Computed values

Au1 Ca3 Pd2 (space group #123) was studied in GGA-PBEsol, where its mean atomic volume equals 21.5 Å³ per atom.
Within optB86b-vdW, Ir2InGa (space group P4/mmm) is found to have a calculated E_gap of 0.00 eV.
When unstrained As2Te3 (C2/m) is measured, the band gap is 0.43 eV. alpha-As2Te3 (space group #12) (-3% axial strain in the [001] direction) was studied in rVV10, where its calculated minimum direct band gap equals 0.380 eV.
Within vdW-DF-cx, Ag1 Ba1 Sc1 Se3 (space group #63) (remark: doubtful: it includes the strain energy of another functional's geometry) is found to have a formation energy per atom of -1.47 eV atom⁻¹.